Calculated properties

AuLaBaO₄ in I4mm; PBEsol+D3(BJ) (remark: doubtful: it includes the strain energy of another functional's geometry); heat of formation -2.00 eV per atom
MgCaGe in P4/nmm; LDA; average volume per atom 22.9 A^3/atom
ordered InSBr₀.₅I₀.₅ in Pmm2; HSE06+D3(BJ); average volume per atom 27.1 A^3/atom
Ta₂ZrC₂ in Immm; GGA-PBEsol; D(E) averaged from about 0.2 eV below to about 0.2 eV above EF 0.312 states/eV per atom
fcc lithium; LDA; average volume per atom 19.0 A^3/atom [measured: volume = 21.35 Å³/atom (diffraction)]
Ru₂ZrSc in P4/mmm; LDA; average volume per atom 16.0 A^3/atom
CdLiCs₂F₆ in I4/mmm; GGA-PBEsol; heat of formation -2.34 eV per atom
K2H6SiO6 in R-3; r²SCAN; lowest zone-centre optic mode frequency (negative when imaginary) 115.7 cm^-1; ε∞ (isotropic average) 2.458; long-wavelength index of refraction (isotropic average) 1.568; linear birefringence (e-ray index minus o-ray index) 0.022
MoNbS₃Se in P3m1; HSE06+D3(BJ); heat of formation -1.08 eV per atom
W₂TaN₃ in R32; r²SCAN; bulk modulus B0 385 GPa
Fe2Ni2Al in R-3m; HSE12s; D(E) averaged from about 0.2 eV below to about 0.2 eV above EF 0.332 states/eV per atom; spin polarization ratio near the Fermi energy -41.50 %; max. atomic spin moment ms 3.406 Bohr magnetons
VCo in P2/m; r²SCAN; mass density 7.980 g/cc; average nearest-neighbor distance 2.406 Å; lattice constant a 4.229 Å; length of lattice vector b 2.650 Å; c lattice constant 6.149 Å; angle between the a and c axes of the conventional cell 95.54 deg
CdZnGe2Sb4 in I-4; HISS; average volume per atom 29.5 A^3/atom
In₇PAs₆ in R3m, uniaxial strain ε = +1% along [11-20]; LDA; theoretical energy gap 0.00 eV
ordered NbAs₀.₂₅P₀.₇₅ in Pmm2, under biaxial strain of -4.5% in the (001) plane, other dimensions fixed; r²SCAN; lowest zone-centre optic mode frequency (negative when imaginary) 83.95 cm^-1
FeMgO₂ in P4/mmm; GGA-PBEsol; elastic modulus C12 117.0 GPa; elastic modulus C13 126.4 GPa; elastic modulus C33 243.5 GPa; elastic modulus C44 97.45 GPa; max. atomic spin moment ms 3.485 Bohr magnetons; νH 0.293
half-Heusler NbIrGe in F-43m; optB88-vdW; νH 0.328; polycrystalline longitudinal sound velocity 5.121 km/s; aggregate shear-wave velocity VS 2.593 km/s; θD^el 327.9 K
ordered Sn₀.₅Ge₀.₅Se₀.₅S₀.₂₅Te₀.₂₅ in Pm; HSE (remark: doubtful: it includes the strain energy of another functional's geometry); energy of mixing ΔE_mix (reference states: Sn₂Ge₂Se₃Te and Sn₂Ge₂S₃Te, both in space group Pm) -2.420 meV atom⁻¹
L12 Mn3Ge in Pm-3m; HISS (remark: doubtful); average volume per atom 17.5 A^3/atom
sodium telluride in P4/nmm; GGA-PBEsol; heat of formation -0.86 eV per atom [measured: Na2Te (Fm-3m): formation enthalpy = -84 kcal/mol (298 K)]
sodium bismuth fluoride in P4/mmm; HSE06+BSE; exciton binding energy (lowest direct state) 1.106 eV; E_opt (first bright exciton) 5.153 eV; RI at 589 nm (incl. excitons) 1.842
ordered InP₀.₄Sb₀.₆ in I-4m2; LDA (remark: doubtful: it includes the strain energy of another functional's geometry); heat of formation -0.10 eV per atom
FrK4Br5 in Immm; r2SCAN+D3(BJ); CBM effective mass 0.38 m_0
Zn₃YAs₃ in P6₃/mmc; HSE; mass density 5.593 g/cc; average nearest-neighbor distance 2.544 Å; lattice constant a 4.129 Å; c lattice constant 20.50 Å; average first-shell bond length around the As site 2.499 Å
CdBe4Te5 in I-4m2; GGA-PBEsol; heat of formation -0.32 eV per atom
Ta₂NbC₃ in C2/m; r²SCAN; D(E) averaged from about 0.4 eV below to about 0.4 eV above EF 0.317 states/eV per atom; maximum zone-centre vibrational frequency of the computational cell 675.6 cm^-1
Zn₃SnSe₂Te₂ in R3m; rVV10; average volume per atom 28.5 A^3/atom
NaCs₂AsBr₂Cl₄ in I4/mmm; r²SCAN (remark: without LO-TO splitting); ω_max(Γ) 255 cm^-1
AgAlS2 in P3m1, -0.8% biaxial strain in the (11-20) plane; GGA-PBEsol; average volume per atom 17.7 A^3/atom [measured: unstrained AgAlS2 (P3m1): volume = 18.14 Å³/atom (diffraction)]
Zn₂MgSe₃ in I-4m2, under biaxial strain of -1% in the (001) plane; WC; theoretical energy gap 1.53 eV
Nb4ZnGeC2 in P-6m2; r²SCAN; heat of formation -0.53 eV per atom
Pt₂ZnSi₂ in C2/m; GGA-PBEsol; lowest zone-centre optic mode frequency (negative when imaginary) 60.51 cm^-1